Calculated properties

| Crystal | Symmetry | Case | Method | Result | measured |
|---|---|---|---|---|---|
| BaCdGa | P-6m2 | - | r²SCAN+rVV10 | crystallographic density Dx 5.88 g/cm3; energy relative to competing phases 73 meV atom⁻¹; atomization energy per atom 2.60 eV per atom; total density of states (TDOS) at EF 0.41 per eV per atom | - |
| orthorhombic CsSbF4 (cesium tetrafluoroantimonate) | #59 | - | r²SCAN+rVV10 | V/N 25 Å^3/atom | CsSbF4 (Pbam): volume 20.03 Å³/atom (diffraction) |
| trigonal scandium aluminum carbide ScAl2C2 | #164 | - | r2SCAN | electron-phonon resistivity at 300 K 19 uOhm cm | - |
| sulvanite-type copper niobium sulfide | #215 | temperature: 300, bands: hse06, carriers: electrons, doping: 19 | AMSET (r²SCAN's bands fitted to HSE06's, with spin-orbit coupling) | electron POP scattering rate at 300 K (undoped crystal) 5.9 per ps | - |
| hexagonal HfPb3SiSe7 | #173 | - | r2SCAN | crystallographic density Dx 6.87 g/cm3; energy relative to competing phases 32 meV atom⁻¹; atomization energy per atom 3.94 eV per atom | - |
| Chevrel-phase Mo6BaS8 | - | - | r2SCAN | formation energy from the elements -1.1 eV per atom | - |
| SrAg2S2 | P-3m1 | - | r2SCAN | total magnetic moment per atom 0.0 μB per atom | - |
| monoclinic V2O5 (divanadium pentoxide) | #12 | - | r²SCAN+rVV10 | ε(0) 18 | V2O5 (Pmmn): static permittivity 13.8 |